Simulation summary

crystal  space group  theory  mean atomic volume [Å^3/atom]  measured
NiAu2Zn4  I4/mmm  DFT-r2SCAN  15.2  -
orthorhombic O2 V1  Imm2, orthorhombic  r2SCAN+U  11.2  O2 V1 (P21/c): volume = 9.84 Å³/atom (diffraction)
orthorhombic F2 H4 N1 O2 P1  Pnma, orthorhombic  r2SCAN+rVV10  9.6  -
hexagonal Bi4 Rh6 Sr1  P-6m2, hexagonal  DFT-r2SCAN  20.0  -
monoclinic Cs2 Ni1 O6 Pu1  C2/m, monoclinic  r2SCAN+U  19.3  -
Rb4SrU3O12  Im-3m  DFT-r2SCAN  16.9  -
trigonal F6 Mo1 Tl2  P-3m1, trigonal  r2SCAN+U  16.7  -
monoclinic Ba1 Cl8 Gd2  C2/m, monoclinic  r2SCAN+rVV10  24.8  -
tetragonal As1 Bi1 Cu1 Sr1  P4/nmm, tetragonal  r2SCAN+rVV10  24.9  -
orthorhombic Ir1 La1 Ni1 Y1  Amm2, orthorhombic  DFT-r2SCAN  22.1  -
Ca5Cu  P4/mmm  DFT-r2SCAN  35.5  -
hexagonal Au6 Ca1 Ga4  P-6, hexagonal  DFT-r2SCAN  20.0  -